Computed values

At the hybrid DFT (HSE06) level, rock-salt ScN [Fm-3m] (+0.75% biaxial strain in the (110) plane) shows a cell volume per atom of 11.4 Å3/atom. Measurements on unstrained ScN (Fm-3m) find a volume of 10.94 Å³/atom (diffraction). According to HISS, Ru4CuGa5 [P4/mmm] has a theoretical bandgap energy of 0.00 eV. According to MS-PBEl, VTi₃C₂P₂ [P-3m1, #164] (remark: doubtful: it includes the strain energy of another functional's geometry) has a heat of formation of -0.97 eV atom⁻¹. At the SevenNet-l3i5+D3(BJ) (machine-learned potential) level, HgBr2 [Cmc21] (at 4.5 GPa) shows a lowest zone-centre optic mode frequency (negative when imaginary) of 27.72 cm^-1. At the DFT (LDA) level, tin(II) bromide [Pnma, #62] shows a cell volume per atom of 28.8 Å3/atom. According to DFT (PBEsol), Ni₅Fe₂Mn [Cmmm, #65] has an electronic density of states near the Fermi level (within about 0.2 eV) of 0.903 states/eV per atom, a spin polarization near E_F of -15.93 % and a highest spin magnetic moment among all atomic sites of 2.771 μB. According to hybrid DFT (HSE06), Mn₆Mo₂NbSi₃ [C2/m, #12] has an electronic density of states near the Fermi level (within about 0.4 eV) of 0.536 states/eV per atom. At the hybrid DFT (HSE06) level, carbon diselenide [Pa-3, #205] (external pressure of 4 GPa) shows a theoretical bandgap energy of 2.52 eV.